Simulation summary

r²SCAN run on Al3BN4 in R3m finished: density = 3.283 g/cm³, mean distance to the nearest neighbour = 1.762 Å, lattice constant a = 2.982 Å, lattice constant c = 29.11 Å, mean distance from the N site to its first shell of neighbours = 1.820 Å
HSE run on W7Ir in Pm-3, cubic finished: calculated band gap = 0.00 eV
HSE run on strontium disilicide in P63/mmc, hexagonal finished: density of states within about 0.2 eV of the Fermi level = 0.238 states/eV per atom
r2SCAN+D3(BJ)+SOC run on Bi2GeO5 in Cmc21, orthorhombic, (100) in-plane biaxial strain of +0.75% finished: calculated smallest direct gap = 2.843 eV; vs experiment: Bi2GeO5 (orthorhombic, Cmc21): optical gap 3.35 eV (powder, nanostructure, from absorption edge near 370 nm, nanosheet microflowers, UV-vis diffuse reflectance)
r²SCAN run on CaSiF6 in Fm-3m (remark: without LO-TO splitting) finished: highest zone-center phonon frequency = 717 cm-1
HSE run on Nb3Ir in Pm-3n, cubic finished: volume = 16.9 Å³/atom; vs experiment: volume 16.89 Å³/atom (diffraction)
vdW-DF run on Ba2ZrMnO6 in Fm-3m, cubic (remark: not the ground state; doubtful: it includes the strain energy of another functional's geometry) finished: formation energy = -3.01 eV/atom
HSEsol+SOC run on ordered Ba0.2Sr0.6Ca0.2O in Cm, monoclinic finished: calculated band gap = 3.89 eV